{"formula": "1T-TaS2", "sg": "P-3m1", "case": "+1.2% biaxial strain in the (0001) plane", "xc": "rVV10", "lowest optical phonon at the zone centre (negative if imaginary) [cm⁻¹]": 196.7}
{"formula": "ZrZnCu2Se4", "sg": "I-42m", "case": "[001]–[100] shear strain: +1.5%", "xc": "DFT (r2SCAN)", "mean distance to the nearest neighbour [Å]": 2.444, "shortest distance from Zr to its first shell of neighbours [Å]": 2.558, "longest distance from Zr to its first shell of neighbours [Å]": 2.563}
{"formula": "rhombohedral perovskite LAO", "case": "+2.4% (10-10) biaxial strain, out-of-plane dimension fixed", "measured": "unstrained LaAlO3 (R-3c): band gap 5.6 eV (single crystal, optical measurement)", "xc": "B3LYP", "theoretical smallest direct gap [eV]": 5.817}
{"formula": "MoNiGa", "sg": "Imma", "xc": "PET-OMat-S (machine-learned potential)", "remark": "without LO-TO splitting", "highest zone-center phonon [cm-1]": 400}
{"formula": "Hf2ZrSSe5", "sg": "Cm", "case": "+1% biaxial strain in the (001) plane", "xc": "r2SCAN+D3(BJ)", "volume [Å³/atom]": 25.3}
{"formula": "Cu4PtCoMg2", "sg": "I4/mmm", "xc": "WC", "remark": "not the ground state", "magnetic moment [μB/atom]": 0.12}
{"formula": "Cd2Pt", "sg": "Cmcm", "xc": "TM", "density of states within about 0.2 eV of the Fermi level [states/eV per atom]": 0.336}
{"formula": "AlGa2P3", "sg": "P63mc", "xc": "hybrid DFT (HSE06)", "theoretical smallest direct gap [eV]": 2.431}
{"formula": "Al2Sr", "sg": "Imma", "xc": "DFT-PBEsol", "electron-phonon coupling constant λ": 0.177, "electrons' mean free path at 300 K [nm]": 15.82}
{"formula": "Rb5NaO2Te", "sg": "P4/mmm", "xc": "DFT-PBEsol", "electron effective mass [m_e]": 0.35}
{"formula": "SnHfO4", "sg": "Cmmm", "case": "-2.25% isotropic strain within the (100) plane", "xc": "DFT (r2SCAN)", "energy relative to the unstrained cell [meV/atom]": 24.13, "mean in-plane stress, positive in tension [GPa]": -14.26}
{"formula": "InCu2Ta", "sg": "Fm-3m", "xc": "hybrid DFT (HSE06)", "bulk modulus [GPa]": 151}
{"formula": "CoPt3", "sg": "Pm-3m", "xc": "MEAM (force field)", "remark": "without LO-TO splitting", "highest zone-center phonon [cm-1]": 208}
{"formula": "RhMnTiHf", "sg": "P4mm", "xc": "DFT (LDA)", "theoretical band gap [eV]": 0.00}
{"formula": "NbGaF6", "sg": "Fm-3m", "xc": "AM05", "theoretical band gap [eV]": 3.39}
{"formula": "ZnRbSbCl6", "sg": "P312", "xc": "DFT-PBEsol", "volume [Å³/atom]": 30.7}
{"formula": "RuRh", "sg": "Pm-3m", "case": "keeping the RhAl lattice", "xc": "MS-PBEl", "density of states within about 0.2 eV of the Fermi level [states/eV per atom]": 2.003, "mean Fermi velocity [10⁵ m/s]": 3.155}
{"formula": "WVNbTi", "sg": "F-43m", "case": "at p = 6 GPa", "xc": "hybrid DFT (HSE06)", "density of states within about 0.2 eV of the Fermi level [states/eV per atom]": 1.249, "mean Fermi velocity [10⁵ m/s]": 4.783}
{"formula": "CuGeP2", "sg": "I-42d", "xc": "SCAN", "remark": "doubtful: it includes the strain energy of another functional's geometry", "formation energy [eV/atom]": -0.07}
{"formula": "CuCs3F6", "sg": "P-1", "xc": "hybrid DFT (HSE06)", "theoretical band gap [eV]": 4.04}
{"formula": "FeCsF6", "sg": "R-3m", "xc": "rSCAN", "magnetic moment [μB/atom]": 0.38}
{"formula": "MgGe2Zn2O5", "sg": "R3m", "xc": "DFT (r2SCAN)", "electron effective mass [m_e]": 0.83}
{"formula": "Pb3Sr2BaS6", "sg": "C2/m", "case": "keeping the BaCa2Pb3S6 lattice", "xc": "hybrid DFT (HSE06)", "theoretical band gap [eV]": 2.45}
{"formula": "Ag2CaGeSi", "sg": "I4mm", "xc": "DFT-PBEsol", "elastic constant C33 [GPa]": 149.6, "elastic constant C44 [GPa]": 42.01, "Drude plasma energy (mean over directions) [eV]": 5.499, "Drude plasma energy (in the basal plane) [eV]": 5.075, "Drude plasma energy (along c) [eV]": 6.261, "resistivity times mean free path, ρλ (mean over directions) [10⁻¹⁶ Ω m²]": 14.80}